DFT results

Crystal, Space group, Case, Functional, Remark, Result, observed
Zn5S2Se2Te, "R3m, No. 160", under biaxial strain of +1.5% in the (10-10) plane, PBEsol, -, lowest optical phonon frequency at Γ (imaginary shown as negative) 34.58 1/cm, -
TlInO2, "R-3m, No. 166", -, PET-OMAD-S (machine-learned potential), -, mean atomic volume 15.3 Å^3/atom, -
GeSi2C2Sn, "I-4m2, No. 119", -, HSE06, without LO-TO splitting, highest Γ-point phonon frequency 674 1/cm, -
Bi3InSe3Te3, "R3m, No. 160", -, PET-MAD-S 1.6+D3(BJ) (machine-learned potential), -, bulk modulus B 35 GPa, -
TiPt6Pd, "P4/mmm, No. 123", under biaxial strain of -1% in the (001) plane, r²SCAN, -, mean atomic volume 15.0 Å^3/atom, -
IrSbSe, P213, on the lattice of IrSbS, DD-r2SCANH, -, computed energy band gap 1.70 eV, -
RbIrS2, R-3m, -, CAM-B3LYP, -, computed minimum direct band gap 5.438 eV, -
BaZn2Pb3S6, "C2/m, No. 12", -, PBEsol, without LO-TO splitting, highest Γ-point phonon frequency 286 1/cm, -
Ca2GeI6, "R-3m, No. 166", -, rVV10, -, mean atomic volume 38.9 Å^3/atom, -
In7P2As3Sb2, "R3m, No. 160", -, PET-MAD-S 1.6 (machine-learned potential), -, lowest optical phonon frequency at Γ (imaginary shown as negative) 23.99 1/cm, -
CsCuF5, "Immm, No. 71", -, PBEsol+DMFT, -, long-time d-shell moment in the paramagnet (maximum over sites) 0.161 μ_B; largest instantaneous d-shell moment m_inst 1.122 μ_B; ratio of the quasiparticle effective mass to the band mass 1.603, -
CdAlSbS, "R3m, No. 160", -, vdW-DF3-opt1, -, computed energy band gap 0.16 eV, -
anti-Ruddlesden-Popper Ca4Sb2O, -, -, r²SCAN, -, computed energy band gap 1.27 eV, -
Cs2TeF4Br2, "I4/mmm, No. 139", -, HSE06, -, polycrystalline shear modulus in the Voigt-Reuss-Hill approximation 3.35 GPa; Hill-averaged Young's modulus 9.13 GPa; stiffness matrix element C11 19.41 GPa; stiffness matrix element C12 6.65 GPa; stiffness matrix element C13 7.86 GPa; stiffness matrix element C33 17.08 GPa, -
CuSn2As3, "Cc, No. 9", -, r2SCAN+SOC, -, mean atomic volume 25.6 Å^3/atom, -
AuSi, "Pnma, No. 62", fixed AuAl cell, HSE06, -, computed energy band gap 0.00 eV, -
Y4Au3Li, P4/mmm, +2.4% biaxial strain in the (001) plane, PET-OMat-S (machine-learned potential), without LO-TO splitting, highest Γ-point phonon frequency 319 1/cm, -
Li3NbO4, "I4/mmm, No. 139", -, LDA, -, computed energy band gap 1.11 eV, -
TaSbV2O10, "Amm2, No. 38", -, TASK, -, hole eff. mass (directional harmonic avg.) 1.759 m0, -
TaS2, "R-3m, No. 166", applied [11-20]–[1-100] shear of +4.5%, HSE06+D3(BJ), "doubtful: the k-mesh, or the interpolation on it, may be too coarse", DOS near EF (about ±0.2 eV) 0.393 states/eV per atom, -
CdP2, "I4_122, No. 98", -, r²SCAN, -, volumetric mass density 4.304 g/cm³; average nearest-neighbor distance 2.344 Å; lattice constant a 7.750 Å; lattice parameter c 4.481 Å; average of the 4 shortest interatomic distances from the P site 2.417 Å, "a = 7.683, c = 4.46 Å (X-ray diffraction); CdP2 (α, Pna21): density 4.19 g/cm³ (single crystal, directly measured density)"
LaNi3Cu2, "P6/mmm, No. 191", -, MACE-MPA-0 (machine-learned potential), -, mean atomic volume 14.9 Å^3/atom, -
RhCuTe4, "P2/m, No. 10", 2 GPa, LDA, -, DOS near EF (about ±0.2 eV) 0.417 states/eV per atom, -
RbCd4P2As, "P4/mmm, No. 123", -, HSE06, -, mean atomic volume 26.6 Å^3/atom, -